PBEsol predicts that Hf3Rh2PdAl3 in P-62m, no. 189 ((0001) biaxial strain, ε = -1%) has a calculated band gap Eg of 0.00 eV.
HSE06 gives NbNiSi3 in Cmmm, no. 65 (under uniaxial strain of -1.6% in the [001] direction) a calculated band gap Eg of 0.00 eV.
PBEsol predicts that LaTiAgN in Cmcm, no. 63 has a calculated band gap Eg of 0.00 eV.
r2SCAN+SOC gives HfCrRuAl in F-43m, no. 216 ((111) biaxial strain, ε∥ = +2.4%, ε⊥ = 0) a highest spin magnetic moment among all atomic sites of 3.313 μB and a largest single-atom μ_orb (magnitude) of 0.031 μB.
PBEsol gives KNbSe2 in P63/mmc, no. 194 a polycrystalline shear modulus in the Voigt-Reuss-Hill approximation of 40.97 GPa, an aggregate Young's modulus Y (VRH) of 101.3 GPa, a C11 of 118.1 GPa, a C12 of 39.99 GPa and a C13 of 31.99 GPa.
HSE06 gives Ag3Pd5 in C2/m, no. 12 (C2/m ordering, 46% unlike pairs) (remark: doubtful: it includes the strain energy of another functional's geometry) a formation enthalpy of -0.08 eV atom⁻¹.
PET-OMat-S (machine-learned potential) predicts that NiAuSn8 in C222, no. 21 ((001) biaxial strain, ε = -3%) has a V/N of 24.1 Å3/atom.
PBEsol gives Ti3S in P6322, no. 182 a bulk modulus K of 129 GPa.
r2SCAN gives Ti5IrGa2 in I4/mmm, no. 139 a C33 of 187.7 GPa, a C44 of 94.16 GPa, a Hill-averaged Poisson ratio of 0.300, a longitudinal acoustic velocity (polycrystalline average) of 5.634 km s⁻¹, a polycrystalline transverse sound velocity of 3.010 km s⁻¹ and a θD from the mean sound velocity of 401.7 K.
PET-OMat-S (machine-learned potential) predicts that chalcopyrite CuGaTe2 in I-42d, no. 122 has a V/N of 28.2 Å3/atom.
HSE06 predicts that ordered Mg0.4Hg0.2Zn0.4Te in I-4m2, no. 119 (remark: doubtful: it includes the strain energy of another functional's geometry) has a formation enthalpy of -0.70 eV atom⁻¹.
HSE06 gives VSe in P63/mmc, no. 194 ((10-10) biaxial strain, ε = -2.4%) (remark: not the ground state; doubtful) a calculated band gap Eg of 0.76 eV.
SCAN+rVV10 gives Zr2N2O in I4/mmm, no. 139 a calculated Eg^dir of 2.378 eV.
GW (G₀W₀@PBE) predicts that C4H6O2 in P21/c, no. 14 (at a pressure of 6 GPa) has a calculated band gap Eg of 7.91 eV.
r2SCAN+rVV10 predicts that C8H7ClO2Ru in P-1, no. 2 (at a pressure of 2 GPa) (remark: doubtful) has an effective mass of electrons of 3.34 m₀.
rev-vdW-DF2 predicts that PdS6Br2 in P-1, no. 2 (under uniaxial strain of +0.5% in the [001] direction) has an effective mass of electrons of 1.08 m₀.
r2SCAN gives TiNiAl6 in C2/m, no. 12 (at a pressure of 5 GPa) a V/N of 14.2 Å3/atom.
PET-OMAD-S (machine-learned potential) predicts that Sc5Sb4Se in I4/m (+1.5% uniaxial strain along [100]) has a V/N of 23.7 Å3/atom.
PBEsol predicts that CdPb3SSe3 in Imm2, no. 44 (Imm2 ordering, 50% unlike pairs) has an E_onset (α = 10 μm⁻¹) of 1.396 eV, a reflectivity at 589 nm of 51.61 %, a RI at 589 nm of 5.282, an Im(ñ) at 589 nm of 2.049, a RI at 193 nm of 1.068 and an Im(ñ) at 193 nm of 1.555.
PBEsol gives Sc2VAsO8 in I-4, no. 82 a V/N of 10.3 Å3/atom.
r2SCAN gives ordered Hf0.5Zr0.5Mg2 in Immm, no. 71 a formation enthalpy of 0.13 eV atom⁻¹.
r2SCAN predicts that LaMoN3 in P21/m, no. 11 ((001) biaxial strain, ε = -1%) has a V/N of 16.8 Å3/atom.
LDA predicts that HfVSe3Te in Pm (spins alternating (001) planes) (remark: doubtful: it includes the strain energy of another functional's geometry) has an energy relative to the ferromagnetically initialized configuration of 5.85 meV per V atom.
r2SCAN gives PdAu6Sn in I4/mmm, no. 139 a formation enthalpy of -0.10 eV atom⁻¹.
SCAN gives SrNiRuGe2 in I-4m2 (+1.6% biaxial strain in the (100) plane, other dimensions held) a density of states within about 0.2 eV of the Fermi energy of 0.331 states/eV per atom.
SCAN+rVV10 predicts that RuNi2Pt2Pd in P4/mmm, no. 123 ((001) biaxial strain, ε = +2%) (remark: doubtful) has a magnetic moment of 0.29 μB per atom.
HSE06 predicts that HfPdMnGa in F-43m, no. 216 has a calculated band gap Eg of 0.00 eV.
PET-OMat-S (machine-learned potential) predicts that In2Si2O7 in P21/m, no. 11 (under uniaxial strain of -0.75% in the [100] direction) has a V/N of 12.3 Å3/atom. In the lab, unstrained In2Si2O7 (C2/m) shows a volume of 11.89 Å³/atom (300 K, diffraction).
LDA gives Mn2Ga3 in P-3m1, no. 164 ((0001) biaxial strain, ε = -2.4%) a density of states within about 0.2 eV of the Fermi energy of 0.544 states/eV per atom, a spin polarization near the Fermi level of 21.17 %, a highest spin magnetic moment among all atomic sites of 1.323 μB, a magnetocrystalline anisotropy per atom (positive favours an easy axis over an easy plane) of 0.011 meV atom⁻¹, a uniaxial magnetocrystalline anisotropy constant Ku (positive for easy axis) of 0.136 MJ/m³ and a local orbital moment on the most magnetic species of 0.030 μB.
EAM (force field) gives Co6CuAg in Pmm2, no. 25 (at a pressure of 5 GPa) a V/N of 11.7 Å3/atom.
PET-OMat-S (machine-learned potential) predicts that MnCo2Pt8 in C2/m, no. 12 ((100) biaxial strain, ε∥ = -3%, ε⊥ = 0) has an elastic strain energy of 34.70 meV atom⁻¹ and a mean in-plane stress (negative in compression) of -13.44 GPa.
r2SCAN predicts that SeO3 in R-3c has a polycrystalline shear modulus in the Voigt-Reuss-Hill approximation of 146.0 GPa, an aggregate Young's modulus Y (VRH) of 327.1 GPa, a C11 of 289.1 GPa, a C12 of -0.02 GPa, a C13 of 98.57 GPa and a C33 of 370.6 GPa.